TiBi2 [I4/mcm] / MACE-MPA-0 (machine-learned potential) / atomic volume 24.5 Å³/atom
Sr8Mg [I4/mmm] / r2SCAN / atomic volume 51.3 Å³/atom
palladium(II) metaarsenate [P-31m] / PBEsol / atomic volume 10.6 Å³/atom
Nb4Ru5Zn [P4/mmm] / MACE-MPA-0 (machine-learned potential) / atomic volume 15.7 Å³/atom
Pt5Ag4 [I4/mmm] / MACE-MPA-0 (machine-learned potential) / atomic volume 16.4 Å³/atom
B11 TiAu / PBEsol / atomic volume 16.4 Å³/atom [experiment: TiAu (Pm-3m): volume 17.23 Å³/atom (diffraction)]
Pd5Au [P4/mmm] / PET-OMat-S (machine-learned potential) / atomic volume 15.7 Å³/atom
ThOsSi3 [I4mm] / SevenNet-l3i5 (machine-learned potential) / atomic volume 18.1 Å³/atom
gallium monophosphide [P4_2/mnm] / PBEsol / atomic volume 21.2 Å³/atom [experiment: GaP (F-43m): volume 20.24 Å³/atom (diffraction)]
Rb3SF [Pm-3m] / HSE06 / atomic volume 30.4 Å³/atom
MgCdCu3Si [P63mc] / PBEsol / atomic volume 14.0 Å³/atom
ScHfZrZn3 [I4/mmm] / r2SCAN / atomic volume 18.1 Å³/atom
CuHg2GaTe4 [I-42m] / SevenNet-0 (machine-learned potential) / atomic volume 32.2 Å³/atom
PtAuAg2 [R-3m] / EAM (force field) / atomic volume 16.1 Å³/atom
Cs2InBr3Cl2 [Cm] / SG4 / atomic volume 40.0 Å³/atom
Hf2Ni2AlSb [I-42d] / PET-OMat-S (machine-learned potential) / atomic volume 18.1 Å³/atom
YNiIn [P-62m] / r2SCAN+rVV10 / atomic volume 19.8 Å³/atom
HfMn5O6 [P-6] / HSE06 (remark: not the ground state) / atomic volume 12.0 Å³/atom
Y8FeSb3TeSe3 [C2/m] / SevenNet-l3i5 (machine-learned potential) / atomic volume 27.9 Å³/atom
Au2InBSe4 [I-4] / PET-OMat-S (machine-learned potential) / atomic volume 23.8 Å³/atom
Ti5V7 [P-3m1] / PBEsol / atomic volume 14.6 Å³/atom
Ba6RuPtPd8Au8 [P2] / r2SCAN+rVV10 / atomic volume 21.1 Å³/atom
TaNb2W4Cr [C2/m] / r2SCAN / atomic volume 16.1 Å³/atom
LaRu [P6_3/mmc] / PBEsol / atomic volume 24.6 Å³/atom
Ca2La2Ir8As7P [I4mm] / PBEsol / atomic volume 18.6 Å³/atom
CaMg5InGa [C2/c] / r2SCAN / atomic volume 23.7 Å³/atom
TiAu4 [I4/m] / r2SCAN / atomic volume 17.0 Å³/atom
CuAgZn4Al2Se8 [Cm] / PBEsol / atomic volume 22.7 Å³/atom
BaCoO3 [Cmcm] / PBEsol (remark: doubtful) / atomic volume 14.4 Å³/atom [experiment: BaCoO3 (P-6m2): volume 13.11 Å³/atom (diffraction)]
HfZr2N [Immm] / PET-OMAD-S (machine-learned potential) / atomic volume 17.5 Å³/atom
PtSSe [Pm] / r2SCAN+D3(BJ) / atomic volume 19.9 Å³/atom
Ag2Cu [Fmmm] / EAM (force field) / atomic volume 15.3 Å³/atom